{"compound": "Ge3Si", "space_group": "Cm", "method": "r²SCAN+SOC", "remark": "doubtful: it includes the strain energy of another functional's geometry", "E_form [eV atom⁻¹]": 0.02}
{"compound": "orthorhombic VTi2WSi4", "space_group": "Pmm2", "system": "-1.5% biaxial strain in the (001) plane", "method": "GGA-PBE", "near-Fermi-level density of states (DOS, window half-width ≈ 0.2 eV) [states/eV per atom]": 0.573, "ΔE vs. the undeformed cell [meV/atom]": 6.134, "average in-plane stress (tensile positive) [GPa]": -4.372}
{"compound": "SnGe3", "space_group": "P3m1", "system": "+1.5% biaxial strain in the (11-20) plane", "method": "vdW-DF-cx", "near-Fermi-level density of states (DOS, window half-width ≈ 0.2 eV) [states/eV per atom]": 0.079, "ΔE vs. the undeformed cell [meV/atom]": 4.276, "average in-plane stress (tensile positive) [GPa]": 1.613}
{"compound": "nickel(II) oxide", "system": "isolated sheet", "method": "LDA", "net magnetization [μ_B/atom]": 0.46}
{"compound": "Al5GaN6", "space_group": "P31m", "system": "-4.5% uniaxial strain along [0001], other dimensions held", "method": "LDA", "ΔE vs. the undeformed cell [meV/atom]": 25.04, "uniaxial tensile stress (negative in compression) [GPa]": -17.08}
{"compound": "trigonal Ca2AsCl", "space_group": "P3m1", "system": "-1.5% biaxial strain in the (0001) plane", "method": "GGA-PBEsol", "volume [Å^3/atom]": 28.5}
{"compound": "ZnTe", "space_group": "F-43m", "method": "GGA-PBE", "remark": "without LO-TO splitting", "ω_max(Γ) [1/cm]": 170, "measured": "highest zone-centre phonon = 177 cm⁻¹ (zinc blende, single crystal, 300 K, off-resonance Raman)"}
{"compound": "cubic Ga16Ni7Ti6", "space_group": "Fm-3m", "method": "GGA-PBE", "E_form [eV atom⁻¹]": -0.42}
{"compound": "tetragonal SnPbCa2O6", "space_group": "I4/m", "system": "at 6 GPa", "method": "PBE+D3", "volume [Å^3/atom]": 13.1}
{"compound": "monoclinic Ni3FeB4", "space_group": "Cm", "method": "GGA-PBEsol", "E_form [eV atom⁻¹]": -0.36}
{"compound": "orthorhombic Al4Co2RhRu", "space_group": "Pmm2", "system": "+1.5% uniaxial strain along [001]", "method": "MACE-MPA-0 (machine-learned potential)", "volume [Å^3/atom]": 12.7}
{"compound": "LiFeHf2O6", "space_group": "R3", "method": "GGA-PBE", "net magnetization [μ_B/atom]": 0.50}
{"compound": "rhombohedral PtMgSr3O6", "space_group": "R-3c", "system": "+0.8% uniaxial strain along [1-100]", "method": "HSE06@PBE", "calculated energy band gap [eV]": 4.58}
{"compound": "hexagonal ZrWS2Te2", "space_group": "P-6m2", "system": "on the lattice of WReS2Te2", "method": "PBE+D3(BJ)", "near-Fermi-level density of states (DOS, window half-width ≈ 0.2 eV) [states/eV per atom]": 0.684}
{"compound": "monoclinic ordered Al0.5Ga1.5O3", "space_group": "Cm", "system": "+2% biaxial strain in the (010) plane", "method": "PBE0@PBE", "calculated energy band gap [eV]": 4.92, "measured": "Al0.5Ga1.5O3 (alloy, monoclinic beta, C2/m): band gap = 5.15 eV (film, XPS energy loss onset)"}
{"compound": "orthorhombic AlInYN3", "space_group": "Amm2", "method": "GGA-PBE", "remark": "doubtful: it includes the strain energy of another functional's geometry", "E_form [eV atom⁻¹]": -0.62}